Computed values

S5 Sb4 (P2₁, monoclinic), at p = 2 GPa by r2SCAN+D3(BJ) → lattice constant a 6.696 Å, lattice constant b 11.62 Å, lattice constant c 6.634 Å, density 4.586 g/cm³, mean distance to the nearest neighbour 2.438 Å, shortest distance from Sb to its first shell of neighbours 2.425 Å
Cs2Na3LiF6 (C2) by r2SCAN → lattice constant a 5.948 Å, lattice constant b 11.08 Å, lattice constant c 5.950 Å, density 3.876 g/cm³, mean distance to the nearest neighbour 2.244 Å, β of the conventional cell 95.23 °
orthorhombic perovskite lanthanum gallate, (001) biaxial strain, ε = +1.5% by r2SCAN → lattice constant a 5.584 Å, lattice constant b 7.899 Å, lattice constant c 5.457 Å, density 7.082 g/cm³, mean distance to the nearest neighbour 2.072 Å, shortest distance from Ga to its first shell of neighbours 1.979 Å; vs measured: LaGaO3 (pseudocubic, Pnma): a = 3.89 Å (pseudocubic cell, on the paper's own axes); unstrained LaGaO3 (perovskite, Pnma): density 7.208 g/cm³ (from unit-cell volume)
Ag2 Cd1 S1 Sn1 Te3 (Cm, monoclinic), -2% strain applied along the [010] axis by r2SCAN → lattice constant a 8.782 Å, lattice constant b 8.790 Å, lattice constant c 7.761 Å, density 5.748 g/cm³, mean distance to the nearest neighbour 2.614 Å, shortest distance from S to its first shell of neighbours 2.467 Å
ordered In₀.₅Ga₀.₅P₀.₂₅Sb₀.₂₅As₀.₅ (Pm, monoclinic) by r2SCAN → lattice constant a 5.981 Å, lattice constant b 4.211 Å, lattice constant c 8.365 Å, density 5.294 g/cm³, mean distance to the nearest neighbour 2.509 Å, β of the conventional cell 90.03 °
monoclinic ZrO2 (P21/c), -1.2% uniaxial strain along [010] by r2SCAN → lattice constant a 5.181 Å, lattice constant b 5.163 Å, lattice constant c 5.368 Å, density 5.781 g/cm³, mean distance to the nearest neighbour 2.079 Å, shortest distance from Zr to its first shell of neighbours 2.043 Å; vs measured: ZrO2 (monoclinic (baddeleyite), P21/c): a = 5.145, b = 5.208 Å (on the paper's own axes); unstrained ZrO2 (monoclinic, P21/c): density 5.65 g/cm³
Ru1 Ta3 W2 (P4/mmm, tetragonal) by r2SCAN → lattice constant a 3.200 Å, lattice constant c 9.651 Å, density 17.00 g/cm³, mean distance to the nearest neighbour 2.772 Å
Ge4 Si3 Sn5 (P3m1, trigonal) by r2SCAN → lattice constant a 4.212 Å, lattice constant c 21.04 Å, density 4.975 g/cm³, mean distance to the nearest neighbour 2.561 Å
ordered In₀.₄Al₀.₆P₀.₈Sb₀.₂ (R3m, rhombohedral) by r2SCAN → lattice constant a 4.089 Å, lattice constant c 50.26 Å, density 3.808 g/cm³, mean distance to the nearest neighbour 2.455 Å
tetragonal molybdenum dioxide by PBEsol → lattice constant a 4.619 Å, lattice constant c 3.158 Å, density 6.307 g/cm³, mean distance to the nearest neighbour 1.992 Å; vs measured: a = 4.847, c = 2.814 Å (diffraction); MoO2 (monoclinic, P21/c): density 6.34 g/cm³
ordered Hf₀.₅Ti₁.₅SiC₃ (P3m1, trigonal) by r2SCAN → lattice constant a 3.286 Å, lattice constant c 16.18 Å, density 4.941 g/cm³, mean distance to the nearest neighbour 1.972 Å
In1 Pd1 Pt1 Sc1 (F4̄3m, cubic), (111) biaxial strain, ε = -1.2% by r2SCAN → lattice constant a 6.506 Å, density 11.13 g/cm³, mean distance to the nearest neighbour 2.802 Å, shortest distance from Pd to its first shell of neighbours 2.800 Å, longest distance from Pd to its first shell of neighbours 2.867 Å, strain normal to the (111) plane 1.050 %
delafossite LaCuO₂ by r2SCAN → lattice constant a 3.844 Å, lattice constant c 16.95 Å, density 5.384 g/cm³, mean distance to the nearest neighbour 1.964 Å, mean distance from La to its 6 nearest neighbours 2.443 Å; vs measured: a = 3.833, c = 17.092 Å (delafossite)
Mg3HgSe4 (P-43m), +0.8% biaxial strain in the (111) plane by r2SCAN → lattice constant a 6.018 Å, density 4.492 g/cm³, mean distance to the nearest neighbour 2.588 Å, shortest distance from Se to its first shell of neighbours 2.573 Å, longest distance from Se to its first shell of neighbours 2.690 Å, strain normal to the (111) plane -0.655 %
YTaAs (I4/mmm), +2.25% biaxial strain in the (001) plane by r2SCAN → lattice constant a 4.082 Å, lattice constant c 15.14 Å, density 9.076 g/cm³, mean distance to the nearest neighbour 2.858 Å, shortest distance from Y to its first shell of neighbours 2.969 Å, longest distance from Y to its first shell of neighbours 3.034 Å
zirconium trisulfide (P2₁/m, monoclinic), -2% strain applied along the [100] axis by HSE06+D3 → lattice constant a 5.021 Å, lattice constant b 3.630 Å, lattice constant c 9.186 Å, density 3.743 g/cm³, mean distance to the nearest neighbour 2.323 Å, shortest distance from Zr to its first shell of neighbours 2.597 Å; vs measured: ZrS3 (P21/m): a = 5.12, b = 3.62, c = 8.98 Å (powder X-ray diffraction, on the paper's own axes); unstrained ZrS3 (monoclinic, P21/m): density 3.66 g/cm³ (298 K)